Calculated properties

With optB88-vdW, we obtain for Sr2SSe (space group P4/mmm) an average volume per atom of 29.4 Å3/atom. Calculations on Ni2AuSn (space group Fm-3m) with PET-OMAD-S (machine-learned potential) yield an average volume per atom of 14.1 Å3/atom. With PBEsol, we obtain for chalcopyrite ZnSiP2 (space group I-42d) (at 5 GPa) an average volume per atom of 17.8 Å3/atom. Calculations on Ta2W2Re (space group #107) with PET-OMAD-S (machine-learned potential) yield an average volume per atom of 16.2 Å3/atom. Calculations on MnCoNiMg (space group #216) with MS-PBEl yield an average volume per atom of 12.6 Å3/atom. Calculations on LaAg4In (space group #216) with HSE06 yield an average volume per atom of 21.4 Å3/atom. Calculations on ZnTe (space group #181) (-2.4% (11-20) biaxial strain) with BEEF-vdW yield an average volume per atom of 26.6 Å3/atom. Experimentally, unstrained ZnTe (F-43m) has a volume of 28.22 Å³/atom (diffraction). With PBEsol, we obtain for LaPd4Zn2 (space group #139) an average volume per atom of 16.7 Å3/atom. Calculations on Mg2LaCu (space group #216) with PBEsol yield an average volume per atom of 22.0 Å3/atom. Calculations on NaLiAg2HfS4 (space group #111) (+2% (001) biaxial strain) with PBEsol yield an average volume per atom of 24.7 Å3/atom. With PET-OMat-S (machine-learned potential), we obtain for ordered Hg0.75Zn0.25Te (space group #38) an average volume per atom of 35.0 Å3/atom. With HSE06, we obtain for LaThN2I (space group P21/m) (at 1 GPa) an average volume per atom of 25.5 Å3/atom. With PET-MAD-S 1.6+D3(BJ) (machine-learned potential), we obtain for ordered Ga0.25Al0.75N (space group #38) an average volume per atom of 10.6 Å3/atom. With PBE0, we obtain for ordered In0.25Ga0.75P (space group #6) (at p = 3 GPa) an average volume per atom of 20.9 Å3/atom. With HSE06+D3(BJ), we obtain for Ta2AgF12 (space group #2) an average volume per atom of 15.0 Å3/atom. Experiment gives it a volume of 14.84 Å³/atom (diffraction). Calculations on Mg3IrAu2 (space group #123) with BEEF-vdW yield an average volume per atom of 17.4 Å3/atom.